DFT-PBEsol predicts that SiO2 (Cc) (uniaxially strained by -1.5% along [100]) (remark: doubtful) has a V/N of 15.6 Å3/atom. Measurements on unstrained SiO2 (Cc) find a volume of 14.74 Å³/atom (diffraction). DFT (r2SCAN) gives NiAs-type NiBi (P63/mmc) (+2% uniaxial strain along [0001]) a V/N of 19.3 Å3/atom. DFT (r2SCAN) gives MoTi2Al6 (C222) a V/N of 16.1 Å3/atom. SevenNet-0 (machine-learned potential) gives ScAlN2 (Cm) (remark: doubtful: it relaxed to a cell whose proportions differ from the given one's by over 8%) a V/N of 12.0 Å3/atom. DFT (LDA) gives cadmoselite (CdSe) (under an applied pressure of 2 GPa) a V/N of 26.9 Å3/atom. Experiment gives CdSe (P63mc) at ambient pressure a volume of 28.05 Å³/atom (diffraction). DFT-PBEsol predicts that Re2Zn (I4/mmm) has a V/N of 14.1 Å3/atom. DFT (LDA) gives Ge2SbBiTe5 (P3m1) a V/N of 28.5 Å3/atom. PET-OMat-S (machine-learned potential) gives K3RbSeTe4 (Imm2) a V/N of 44.0 Å3/atom.